Compound, Space group, Case, Functional, Remark, Result, lab value
Hf2Zr3N4, P-3m1, pressurized to 3 GPa, rSCAN, -, density of electronic states g(E) within roughly 0.2 eV on either side of the Fermi level 0.383 states/eV per atom, -
V3Cr5, Im-3m, -, MN15-L, -, density of electronic states g(E) within roughly 0.2 eV on either side of the Fermi level 0.593 states/eV per atom, -
BaNiTe2O8, R-3, ↑↑↓, LDA+U, -, calculated band-gap energy 1.09 eV, -
AlNi, C2/m, (001) plane strained biaxially by +3%, MEAM (force field), doubtful: it relaxed to a cell whose proportions differ from the given one's by over 8%, atomic volume 13.5 A^3/atom, unstrained AlNi (Pm-3m): volume 11.96 Å³/atom (diffraction)
BiPO4, I41/amd, -, HSE06, -, theoretical density 6.447 g cm⁻³; average nearest-neighbor distance ⟨dNN⟩ 1.687 Å; lattice parameter a 7.119 Å; lattice parameter c 6.179 Å; P-site bond length averaged over the 4 nearest neighbours 1.540 Å, BiPO4 (P21/m): density 6.323 g/cm³
indium monobismuthide, P-6m2, -1% strain applied along the [0001] axis, WC, "doubtful: the k-mesh, or the interpolation on it, may be too coarse", density of electronic states g(E) within roughly 0.2 eV on either side of the Fermi level 0.555 states/eV per atom, -
ZnAl3AsSe4, P1, -, PET-MAD-S 1.6+D3(BJ) (machine-learned potential), -, atomic volume 23.5 A^3/atom, -
β-cristobalite-type germanium(IV) oxide, I-42d, -, MACE-MPA-0 (machine-learned potential), -, atomic volume 17.1 A^3/atom, GeO2 (P42/mnm): volume 9.26 Å³/atom (diffraction)
Ru3CoNiAl5, P4mm, -, r2SCAN+rVV10, -, formation energy -0.67 eV per atom, -
BaPb3S4, P4/mmm, -, SevenNet-l3i5 (machine-learned potential), -, formation energy -0.92 eV per atom, -
Al3Se2S, Immm, -, r2SCAN, -, theoretical density 3.914 g cm⁻³; average nearest-neighbor distance ⟨dNN⟩ 2.624 Å; lattice parameter a 3.789 Å; unit cell dimension b 5.357 Å; lattice parameter c 11.33 Å; Al-site bond length averaged over the 6 nearest neighbours 2.677 Å, -
Ni9AuBi2, P4/mmm, -, SevenNet-l3i5 (machine-learned potential), -, polycrystalline shear modulus in the Voigt-Reuss-Hill approximation 51.59 GPa; polycrystalline Young's modulus (Hill) 139.7 GPa; C11 213.8 GPa; C12 131.0 GPa; C13 132.3 GPa; C33 211.0 GPa, -
AgZn2GaS2Se2, Cm, -, SevenNet-0+D3(BJ) (machine-learned potential), -, wavenumber of the lowest-lying optical phonon at the Brillouin zone centre (negative if imaginary) 36.09 cm⁻¹, -
MgNb2Pt9, P4/mmm, -, PBEsol, -, theoretical density 17.78 g cm⁻³; average nearest-neighbor distance ⟨dNN⟩ 2.735 Å; lattice parameter a 3.944 Å; lattice parameter c 11.80 Å; Nb-site bond length averaged over the 12 nearest neighbours 2.776 Å, -
Ba5Ga5Sn, P-6m2, -, PET-OMAD-S (machine-learned potential), -, atomic volume 29.9 A^3/atom, -
Mg2SnTe4, I-42m, -, PET-MAD-S 1.6+D3(BJ) (machine-learned potential), -, bulk elastic modulus 23 GPa, -
Rh4CuAl5, P4/mmm, -, r2SCAN, -, lattice parameter a 2.965 Å; lattice parameter c 14.97 Å; theoretical density 7.701 g cm⁻³; average nearest-neighbor distance ⟨dNN⟩ 2.573 Å, -
C2H8N6NiS2, P2_1/c, pressurized to 2 GPa, optB88-vdW, doubtful, reciprocal of the direction-averaged inverse hole effective mass 4.309 m_0, -
Ag2Pb3, P6_3/mmc, -, PET-OMAD-S (machine-learned potential), without LO-TO splitting, highest Γ-point phonon frequency 144 cm⁻¹, -
Ba2SeTe, P4/nmm, -, PBEsol, -, atomic volume 44.2 A^3/atom, -
Rb2WClI2Br3, Fmm2, +1% strain applied along the [100] axis, PBEsol, -, atomic volume 33.2 A^3/atom, -
ScIn3AlN5, Imm2, -, LDA, -, electron band mass 0.13 m_0, -
SrCd3Au4, P3m1, -, PET-OMAD-S (machine-learned potential), -, wavenumber of the lowest-lying optical phonon at the Brillouin zone centre (negative if imaginary) 31.42 cm⁻¹, -
C14H10N4S4, C2/m, -1.2% uniaxial strain along [001], HSE06+D3(BJ), -, calculated band-gap energy 0.00 eV, -